{"compound": "bcc cobalt metal", "method": "PBEsol", "mean density of states in a window of roughly ±0.2 eV centred on E_F [states/eV per atom]": 1.480, "average band velocity magnitude at E_F [10⁵ m/s]": 3.204, "spin polarisation near the Fermi level [%]": -79.84, "largest atomic spin magnetic moment [μB]": 1.750, "measured": "Co (Im-3m): ordered moment = 1.7 μB (film, for Co)"}
{"compound": "V2GeO4F2", "space_group": "Pnma, orthorhombic", "method": "HSEsol", "calculated bandgap [eV]": 2.57}
{"compound": "Pb2MgSeTe2", "space_group": "P-3m1, trigonal", "method": "PET-OMat-S (machine-learned potential)", "ΔH_f [eV atom⁻¹]": -0.60}
{"compound": "YAlB2N4", "space_group": "P3m1, trigonal", "method": "PBE+D3(BJ)", "V/N [Å³ per atom]": 10.1}
{"compound": "Ag5CuSn2", "space_group": "Pmm2, orthorhombic", "method": "PET-OMat-S (machine-learned potential)", "isotropic shear modulus μ (Hill approximation) [GPa]": 12.12, "E_Hill [GPa]": 34.46, "ν (Hill average)": 0.422, "v_L (polycrystal) [km/s]": 3.107, "polycrystalline transverse sound velocity [km/s]": 1.139, "Debye temperature from elastic wave velocities [K]": 145.1}
{"compound": "CdZnSeTe", "space_group": "Pmm2, orthorhombic", "system": "biaxially strained by +2% in the (001) plane", "method": "GW (G₀W₀@PBE)", "calculated bandgap [eV]": 1.46}
{"compound": "TiVSi2", "space_group": "Pmmm, orthorhombic", "method": "r²SCAN", "mean density of states in a window of roughly ±0.2 eV centred on E_F [states/eV per atom]": 0.646, "average band velocity magnitude at E_F [10⁵ m/s]": 4.134}
{"compound": "stannite copper zinc tin selenide", "system": "biaxially strained by +1.2% in the (001) plane", "method": "r²SCAN", "(001) out-of-plane strain [%]": -1.500}
{"compound": "HfZr3O8", "space_group": "Pmmm", "system": "at 9 GPa", "method": "WC", "remark": "doubtful", "m_h* (harmonic average over directions) [m0]": 0.704}
{"compound": "Ge2SSe", "system": "free-standing 2D crystal, in-plane strain: -2.4%, biaxial", "method": "LDA", "remark": "doubtful", "ionization energy [eV]": 4.55}
{"compound": "BiGaH6", "space_group": "Fm-3m", "method": "PET-OMAD-S (machine-learned potential)", "ΔH_f [eV atom⁻¹]": 0.32}
{"compound": "WMoO6", "space_group": "P4212", "method": "PBEsol", "unit-cell edge length a [angstrom]": 5.212, "c [angstrom]": 7.940, "ρ [g cm⁻³]": 5.786, "mean nearest-neighbour distance [angstrom]": 1.819}
{"compound": "δ-titanium(II) hydride", "space_group": "Fm-3m, cubic", "method": "PBE", "remark": "doubtful: the average over energy may be far from the value at the Fermi level itself, and can even change the other way", "mean density of states in a window of roughly ±0.2 eV centred on E_F [states/eV per atom]": 0.584}
{"compound": "RbRe2O6", "space_group": "Fd-3m, cubic", "method": "HSE06", "total magnetic moment per atom [μ_B/atom]": 0.33}
{"compound": "Cu4CdZnSn2S8", "space_group": "P-42m, tetragonal", "system": "biaxially strained by -1% in the (001) plane", "method": "PBEsol", "V/N [Å³ per atom]": 20.0}
{"compound": "NaBiS2", "space_group": "R-3m", "system": "at 1.5 GPa", "method": "PBEsol", "V/N [Å³ per atom]": 22.7}
{"compound": "YAlO3", "space_group": "P3m1", "method": "PBE+D3(BJ)", "m_h* (harmonic average over directions) [m0]": 1.317, "isotropic shear modulus μ (Hill approximation) [GPa]": 40.06, "E_Hill [GPa]": 105.4, "stiffness matrix element C11 [GPa]": 262.5, "stiffness matrix element C12 [GPa]": 121.6}
{"compound": "TaNi2", "space_group": "I4/mmm, tetragonal", "system": "15 GPa", "method": "PET-MAD-S 1.6 (machine-learned potential)", "V/N [Å³ per atom]": 12.1, "measured": "TaNi2 (I4/mmm) at ambient pressure: volume = 13.23 Å³/atom (diffraction)"}
{"compound": "ScAlN2", "space_group": "P3m1, trigonal", "system": "uniaxial strain ε = +0.75% along [0001]", "method": "LAK", "calculated E_g (direct) [eV]": 3.739}
{"compound": "antifluorite dimagnesium stannide", "system": "1 GPa", "method": "LDA+SOC", "mean density of states in a window of roughly ±0.2 eV centred on E_F [states/eV per atom]": 0.097}
{"compound": "CoNi3GeSi3", "space_group": "Pm, monoclinic", "method": "SevenNet-l3i5 (machine-learned potential)", "wavenumber of the lowest-lying optical phonon at the Brillouin zone centre (negative if imaginary) [1/cm]": 135.0}
{"compound": "Mg3CuO4", "space_group": "C2/m, monoclinic", "method": "PBEsol", "ΔH_f [eV atom⁻¹]": -2.20}
{"compound": "Ge3Si7", "space_group": "Cm, monoclinic", "system": "uniaxial strain ε = +1.2% along [100]", "method": "HSE06@PBE", "calculated E_g (direct) [eV]": 1.297}
{"compound": "α-disodium disulfide", "system": "+2% biaxial strain in (0001), no Poisson relaxation", "method": "LDA", "m_h* (harmonic average over directions) [m0]": 1.038}
{"compound": "GaBSb2", "space_group": "P3m1", "method": "r²SCAN", "stiffness matrix element C33 [GPa]": 181.3, "stiffness matrix element C44 [GPa]": 39.70, "ν (Hill average)": 0.226, "calculated Vickers hardness (empirical relation) [GPa]": 7.045, "v_L (polycrystal) [km/s]": 4.765, "polycrystalline transverse sound velocity [km/s]": 2.836}
{"compound": "W3S5Se", "system": "free-standing 2D crystal, uniaxial strain ε_xx = +1.5%, x ∥ shortest lattice vector", "method": "GLLB-SC", "effective mass of electrons [m0]": 0.29}
{"compound": "ZnTe", "space_group": "P6422", "method": "PBEsol", "isotropic shear modulus μ (Hill approximation) [GPa]": 29.06, "E_Hill [GPa]": 74.33, "ν (Hill average)": 0.279, "v_L (polycrystal) [km/s]": 3.856, "polycrystalline transverse sound velocity [km/s]": 2.136, "Debye temperature from elastic wave velocities [K]": 241.8, "measured": "ZnTe (F-43m): shear modulus = 23.4 GPa, Young's modulus = 61.1 GPa, Poisson's ratio = 0.3, longitudinal speed of sound = 3.8 km/s (298 K); ZnTe (zincblende, F-43m): Debye temperature = 223 K (from elastic constants, low-temperature limit)"}
{"compound": "Ti2PtPdSi2", "space_group": "Pmn2_1, orthorhombic", "system": "biaxially strained by +2% in the (100) plane", "method": "PET-OMAD-S (machine-learned potential)", "V/N [Å³ per atom]": 14.7}
{"compound": "calcite-type indium(III) borate", "space_group": "R-3c, rhombohedral", "system": "biaxially strained by -4.5% in the (10-10) plane", "method": "PBEsol", "effective mass of electrons [m0]": 0.45}
{"compound": "AuNiO2", "space_group": "P6_3/mmc, hexagonal", "system": "uniaxial strain ε = +1.5% along [1-100]", "method": "MACE-MPA-0 (machine-learned potential)", "V/N [Å³ per atom]": 12.0}
{"compound": "NaO4I", "space_group": "I4_1/a, tetragonal", "system": "uniaxial strain ε = +2.4% along [110]", "method": "LDA", "V/N [Å³ per atom]": 12.9, "measured": "unstrained NaO4I (I41/a): volume = 14.18 Å³/atom (diffraction)"}
{"compound": "anatase-type zirconium(IV) oxide", "space_group": "I4_1/amd, tetragonal", "method": "GW (G₀W₀@PBE)", "calculated bandgap [eV]": 5.68, "measured": "ZrO2 (phase not stated): band gap = 5.8 eV (gate oxide)"}